Within RPBE, alpha-MoMnO4 is found to have a μ_spin(Mn) of 4.08 Bohr magnetons. As measured, Y2O3 (Ia-3) has a bulk modulus of 148.9 GPa (polycrystal, 99.7% dense, ultrasonic). Within HSEsol, cubic Y2O3 is found to have a bulk modulus B0 of 157 GPa. As measured, Mn3O4 (I41/amd) has a saturation moment per atom of 0.264 μB (body-centred tetragonal, 0 K). Within DFT (PBE), Mn3O4 (space group I41/amd) (remark: in its own antiferromagnetic order) is found to have a magnetic moment per atom of 0.0 μ_B/atom. Measurements on GaLiO2 (Pna21) find an optical gap of 5.6 eV (at an unstated temperature, on a sample made by ion exchange). Within QSGW with the vertex, β-GaLiO2 (structure relaxed at the r²SCAN level) is found to have a calculated minimum vertical gap between the valence and conduction bands of 7.34 eV. Experimentally, MgSiP2 (I-42d) has a = 5.718 Å (chalcopyrite, 298 K). Within DFT (r2SCAN), chalcopyrite MgSiP2 (space group I-42d) is found to have an a-axis lattice constant of 5.714 angstrom and a c-axis lattice parameter of 10.192 angstrom. In experiments on SrB4O7 (Pmn21), a = 10.724, b = 4.447, c = 4.239 Å (diffraction, on the paper's own axes). Within PBE+D3, SrB4O7 (space group Pmn21) is found to have an a-axis lattice constant of 10.747 angstrom, a b-axis length of 4.440 angstrom and a c-axis lattice parameter of 4.251 angstrom. When Te (P3121) is measured, the volume is 34.00 Å³/atom (diffraction). trigonal Te (space group P3121) was studied in DFT (PBEsol), where its mean atomic volume equals 32 Å3/atom. Within DFT (PBEsol), cubic Mo4GaS8 is found to have a μ_spin(Mo) of 0.15 Bohr magnetons. Measurements on Tl2Te3 (Cc) find a volume of 32.91 Å³/atom (diffraction). Within DFT (PBEsol), Tl2Te3 (space group Cc, No. 9) is found to have a mean atomic volume of 33 Å3/atom. Experimentally, MgTa2O6 (P42/mnm) has a volume of 11.38 Å³/atom (diffraction). Within DFT (PBEsol), MgTa2O6 (space group P42/mnm) is found to have a mean atomic volume of 11 Å3/atom. rock salt NbC was studied in PBE+D3 (remark: the same as without the splitting, since it is a metal in PBE+D3), where its ω_max(Γ) with LO-TO splitting equals 542 1/cm. When Ru3Sn7 (Im-3m) is measured, the volume is 20.46 Å³/atom (293 K, diffraction). Within DFT (r2SCAN), Ru3Sn7 (space group Im-3m) is found to have a mean atomic volume of 21 Å3/atom.